According to GGA-PBEsol, LaMnSb2 in P4/nmm, tetragonal (on the lattice of YMnSb2) has a density of states within about 0.2 eV of the Fermi level of 0.985 states/eV per atom and a largest spin moment on one atom of 2.968 μB.

According to GGA-PBEsol, L12 SnNi3 in Pm-3m has a formation energy of -0.24 eV per atom. In the lab, SnNi3 (LT, P63/mmc) shows a formation enthalpy of -93.8 kJ/mol (298 K).

At the HSE level, Ba2YInAg2S2Se4 in C2/m, monoclinic (+1.5% uniaxial strain along [100]) shows a volume of 25.9 Å³ per atom.

According to LDA, Au3Ga in R3, rhombohedral has a density of states within about 0.4 eV of the Fermi level of 0.242 states/eV per atom.

According to r²SCAN+rVV10, K2HfBr5I in I4mm, tetragonal (remark: doubtful) has a hole mass (harmonic mean over directions) of 0.874 m_e.

According to MACE-MPA-0 (machine-learned potential), α-B in R-3m, rhombohedral (+1.6% uniaxial strain along [11-20]) has an energy relative to the unstrained cell of 1.385 meV/atom and a uniaxial stress, positive in tension of 3.767 GPa.

According to rev-vdW-DF2, Re2GaC in C2/m, monoclinic (remark: doubtful: it includes the strain energy of another functional's geometry) has a formation energy of 0.31 eV per atom.

According to rev-vdW-DF2, CePt4In in F-43m, cubic (-2% biaxial strain in the (001) plane) (remark: doubtful: the average over energy may be far from the value at the Fermi level itself, and can even change the other way) has a density of states within about 0.2 eV of the Fermi level of 0.948 states/eV per atom.

At the HSE level, Ti6Ga2N in Fm-3m, cubic shows a calculated band gap of 0.00 eV.

According to GGA-PBEsol, Ti5Fe4Rh in P4/mmm, tetragonal has a lowest optical phonon at the zone centre (negative if imaginary) of 65.31 cm⁻¹.

At the GGA-PBEsol level, LaNi2Ge in Cmcm, orthorhombic (+1.6% biaxial strain in the (001) plane) shows a volume of 17.6 Å³ per atom.

According to r²SCAN, Sr2UCdO6 in Fm-3m, cubic has a volume of 15.5 Å³ per atom.

At the SevenNet-l3i5+D3(BJ) (machine-learned potential) level, ordered InSb0.5As0.5 in P-4m2, tetragonal (-1% uniaxial strain along [110]) shows an energy relative to the unstrained cell of 0.311 meV/atom and a uniaxial stress, positive in tension of -0.309 GPa.

According to HSE, HgCdSeTe in P3m1, trigonal has a calculated smallest direct gap of 0.212 eV.

According to r²SCAN, CoPt6Mn5 in Cmmm, orthorhombic has a net magnetic moment of 1.99 μB per atom.

At the rev-vdW-DF2 level, SnPt2S3Se3 in Cm, monoclinic shows a lattice constant a of 12.03 Å, a lattice constant b of 3.721 Å, a lattice constant c of 9.193 Å, a density of 7.056 g/cm³, a mean distance to the nearest neighbour of 2.457 Å and a β of the conventional cell of 105.7 °.

According to B3LYP, KAu2P in I-42d, tetragonal (+0.75% biaxial strain in the (001) plane) has a calculated band gap of 1.98 eV.

At the GAM level, Ag6In2SnSb in P-6m2 shows a volume of 24.4 Å³ per atom.

According to GGA-PBEsol, Mo3MnGa2C2 in P3m1, trigonal has a net magnetic moment of 0.21 μB per atom.

At the r²SCAN level, L12 TiPt3 in Pm-3m, cubic shows a volume of 15.1 Å³ per atom. As measured, it has a volume of 14.80 Å³/atom (diffraction).

At the PET-OMat-S (machine-learned potential) level, TiCo2B4 in Immm, orthorhombic shows a formation energy of -0.61 eV per atom.

According to GGA-PBEsol, LaCmBr3Cl3 in P-6, hexagonal (-1.5% uniaxial strain along [11-20]) has a lattice constant c of 4.323 Å, a density of 5.685 g/cm³, a mean distance to the nearest neighbour of 2.933 Å, a shortest distance from La to its first shell of neighbours of 2.901 Å, a longest distance from La to its first shell of neighbours of 3.087 Å and a mean transverse strain of 0.401 %.

At the HSE level, Cs2NaZnF6 in Fm-3m, cubic (-0.5% biaxial strain in the (111) plane) shows a volume of 16.9 Å³ per atom.

According to r²SCANh, H6VO3F3 in R3m, rhombohedral (at 1.5 GPa) has a largest spin moment on one atom of 1.868 μB.

At the HSE level, Pb2MgS3 in Amm2, orthorhombic shows a calculated band gap of 1.19 eV.

At the GGA-PBEsol level, Sr6AsP2At3 in C2/m, monoclinic (C2/m order with 67% unlike pairs) shows a calculated band gap of 1.49 eV.

According to GGA-PBEsol, Sm2Cu2In in Cmmm, orthorhombic (on the lattice of Sm2Ni2In) has a density of states within about 0.2 eV of the Fermi level of 3.767 states/eV per atom, a spin polarisation near the Fermi level of 85.72 % and a largest spin moment on one atom of 5.445 μB.

At the AK13 level, Cu4Lu4Se7S in Imm2, orthorhombic shows a mean electron effective mass of 0.40 electron masses.

At the r²SCAN+rVV10 level, Ac2SeTeF2 in P-3m1 shows a hole mass (harmonic mean over directions) of 0.530 m_e.

At the r²SCAN level, SrCaIrGaO6 in Cm, monoclinic (-2% uniaxial strain along [001]) shows a largest spin moment on one atom of 1.103 μB, an energy relative to the unstrained cell of 3.226 meV/atom and a uniaxial stress, positive in tension of -4.274 GPa.

According to GGA-PBEsol, CaLaRu4Ge4 in P4/mmm, tetragonal has a formation energy of -0.59 eV per atom.

According to r²SCAN, Pb4CaTe5 in R-3m, rhombohedral has a density of 7.240 g/cm³, a mean distance to the nearest neighbour of 3.249 Å, a lattice constant a of 4.603 Å, a lattice constant c of 56.51 Å and a mean distance from the Pb site to its 6 nearest neighbours of 3.268 Å.